Computed values

At the PBE level, Tl3VSe4 (space group I-43m) shows a theoretical smallest direct gap of 1.615 eV.
At the HSE06@PBE level, ordered Ge0.5Si0.5O2 (space group P63) (-3% biaxial strain in (0001), no Poisson relaxation) shows a theoretical smallest direct gap of 6.332 eV.
At the PBEsol level, ordered Sc0.25In0.75N (space group Pm-3m) shows a theoretical smallest direct gap of 0.819 eV.
At the r2SCAN level, the strontium bismuth tantalum oxide Sr2BiTaO6 (space group Pmm2) shows a theoretical smallest direct gap of 2.565 eV.
At the RPBE level, ordered Ba0.5Sr0.5TiO3 (space group R3m) (biaxial ε_∥ = +1%, (0001) plane) shows a theoretical smallest direct gap of 2.149 eV. In experiments on Ba0.5Sr0.5TiO3 (alloy, Pm-3m), the smallest direct gap is 3.96 eV (film, optical transmittance).
At the HSE03 level, BaTi2O5 (space group C2/m) shows a theoretical smallest direct gap of 3.530 eV.
According to PBEsol, ordered AlSb0.75P0.25 (space group P-43m) (-3% biaxial strain in (001), no Poisson relaxation) has a theoretical smallest direct gap of 0.628 eV.
At the r2SCAN level, cubic perovskite PbTiO3 shows a theoretical smallest direct gap of 1.922 eV.
At the HSE06@PBE level, ordered Hg0.5Zn0.5S (space group P3m1) (biaxial ε_∥ = -3.6%, (0001) plane) shows a theoretical smallest direct gap of 1.323 eV.
At the GW (G0W0 from PBE) level, Rb2BrI (space group P4/mmm) (on the lattice of Cs2BrI) shows a theoretical smallest direct gap of 5.164 eV.
At the rev-vdW-DF2 level, 1T-PtS2 (space group P-3m1) shows a theoretical smallest direct gap of 0.659 eV.
According to PBEsol, ordered Sn0.5Si0.5O2 (space group I41/amd) has a theoretical smallest direct gap of 2.241 eV.